Computed values

PBE gives As2LuRh2 [#129] a formation energy from the elements of -0.76 eV atom⁻¹. PBEsol gives AlInN7Sc5 [#8] a hole effective mass (harmonic mean over directions) of 0.574 m₀. PBE predicts that CoFeNi2 [#99] has a density of electronic states g(E) within roughly 0.2 eV on either side of the Fermi level of 0.998 states/eV per atom, a ⟨vF⟩ of 2.866 10⁵ m/s, a spin polarisation of the electronic states near the Fermi level of -66.00 % and a max. atomic spin moment ms of 2.611 μB. LDA predicts that Ge2PbTe5Zr [#156] has a density of electronic states g(E) within roughly 0.2 eV on either side of the Fermi level of 0.236 states/eV per atom. HSEsol predicts that SnSi2O6 [C222] has a calculated min. direct gap of 5.066 eV. PBEsol predicts that MnV [#221] (under biaxial strain of -2% in the (001) plane) has a volume per atom of 11.1 Å3/atom. When unstrained MnV (Pm-3m) is measured, the volume is 12.19 Å³/atom (diffraction). r2SCAN gives Ir2Cu3Al3 [C2/m] a D_calc of 10.40 g cm⁻³, a mean NN distance of 2.469 Å, a cell parameter a of 8.780 Å, a b-axis length of 4.034 Å, a cell angle beta (conventional cell) of 111.0 degrees and a ⟨d⟩ from the Ir site to its 14 NNs of 2.764 Å. r2SCAN+D3(BJ) gives ClPSi [#1] (-0.8% axial strain in the [001] direction) a longest Si–neighbour distance in the first coordination sphere of 2.135 Å and a ⟨ε⊥⟩ of 0.126 %.